Computed values

Within GGA-PBEsol, BiInH6 (space group P4/mmm) (P4/mmm order with 33% unlike pairs) (remark: doubtful) is found to have a density of states within about 0.4 eV of the Fermi level of 0.117 states/eV per atom.
Within PBE+D3(BJ), Al2AsSb (space group P-4m2) (on the lattice of Ga2AsSb) is found to have an elastic constant C33 of 90.79 GPa, an elastic constant C44 of 43.51 GPa, a Poisson's ratio (Hill average) of 0.263, a longitudinal speed of sound in a polycrystal of 5.135 km/s, a transverse speed of sound in a polycrystal of 2.913 km/s and an elastic Debye temperature of 325.6 K.
Experimentally, unstrained BaSe (Fm-3m) has a volume of 35.94 Å³/atom (diffraction). Within MACE-MPA-0 (machine-learned potential), rock-salt barium selenide (space group Fm$\bar{3}$m, no. 225) (+1.6% biaxial strain in the (001) plane) is found to have a volume of 38.0 Å³/atom.
trigonal MoO$_9$W$_2$ (space group P$\bar{3}$m1, no. 164) was studied in GGA-PBE, where its volume equals 14.0 Å³/atom.